DFT results

- tetragonal WCaS4 (I41/a, no. 88): mBJ computed electronic band gap 1.4 eV
- Cr2RuIr5 (I4/mmm): PBEsol incompressibility 343 GPa
- rhombohedral CrBaF6 (R-3m, no. 166): PBEsol cell volume per atom 14 Å^3/atom; vs expt.: volume = 13.83 Å³/atom (diffraction)
- monoclinic ordered In0.5Al0.25Ga0.25P0.75As0.25 (Cm, no. 8): PBEsol computed minimum direct band gap 0.943 eV
- tetragonal HgK2SiS4 (I-42m, no. 121): PET-OMat-S (machine-learned potential) (remark: without LO-TO splitting) top zone-centre optical mode 494 cm^-1
- orthorhombic ordered Cd0.4Zn0.6S0.8Se0.2 (Imm2, no. 44): Stillinger-Weber (force field) G_Hill 31.90 GPa, Young's modulus E in the Hill approximation 83.58 GPa, ν (Hill average) 0.310, polycrystalline longitudinal sound velocity 4.973 km/s, transverse wave speed cT in a polycrystalline solid 2.609 km/s, Debye temperature (elastic) 308.8 K
- tetragonal PbCa4Te5 (I4/mmm, no. 139): r2SCAN computed electronic band gap 1.6 eV
- tetragonal In5NiTi (P4/mmm, no. 123): HSE06 enthalpy of formation -0.1 eV atom⁻¹
- tetragonal Mn2Sr2OS2F2 (I4/mmm, no. 139): HISS (remark: doubtful) hole effective mass (harmonic mean over directions) 1.700 m_0
- tetragonal Y2SiTe (I41/amd, no. 141), with the lattice vectors of Y2SiSe: r2SCAN (remark: doubtful) electrical resistivity at 300 K 27 micro-ohm cm
- TiWSi2O8 (Imm2): HISS magnetization M 0.2 μB/atom
- tetragonal zinc silicate (I-42m, no. 121), [001] axis strained by +1%, remaining dimensions unchanged: HSE06+BSE refractive index n at 589 nm with electron-hole interaction 1.825; vs expt.: unstrained Zn2SiO4 (willemite, R-3): refractive index = 1.69 (at 589 nm)
- hexagonal NiFeP (P-62m, no. 189), sheared by +3.6% between the [11-20] and [0001] axes: HSE06 density of states N(E) averaged over approximately EF ± 0.2 eV 0.208 states/eV per atom, spin polarisation near the Fermi level 40.73 %, max. atomic spin moment ms 3.210 μB
- tetragonal NiPtRhW (I-4m2, no. 119): PET-OMat-S (machine-learned potential) incompressibility 264 GPa
- orthorhombic BiAg2Cs (Pmmn, no. 59): HLE17 density of states N(E) averaged over approximately EF ± 0.4 eV 0.091 states/eV per atom
- rhombohedral Ag3K3P2 (R-3m, no. 166): MACE-MPA-0 (machine-learned potential) cell volume per atom 27 Å^3/atom
- rhombohedral Pb2Cs2O3 (R-3m, no. 166): MACE-MPA-0 (machine-learned potential) enthalpy of formation -1.3 eV atom⁻¹
- monoclinic C2F6S (P21/m, no. 11): rVV10 (remark: without LO-TO splitting) top zone-centre optical mode 1728 cm^-1
- tetragonal Ag2BaCl8 (I422, no. 97): MS0 enthalpy of formation -1.0 eV atom⁻¹
- cubic Mo2VNb (Fm-3m, no. 225): PBEsol electrical resistivity at 300 K 5 micro-ohm cm
- trigonal AlTi2Ru3 (P-3m1, no. 164): r2SCAN cell volume per atom 14 Å^3/atom
- orthorhombic Mo2W (Cmcm, no. 63): r2SCAN electrical resistivity at 300 K 6 micro-ohm cm
- rhombohedral Al4CoRu2 (R-3m, no. 166), uniaxial strain ε = -2% along [11-20]: PBEsol (remark: without LO-TO splitting) top zone-centre optical mode 367 cm^-1
- cubic AlMoTaTi (F-43m, no. 216): HSE06 computed electronic band gap 0.0 eV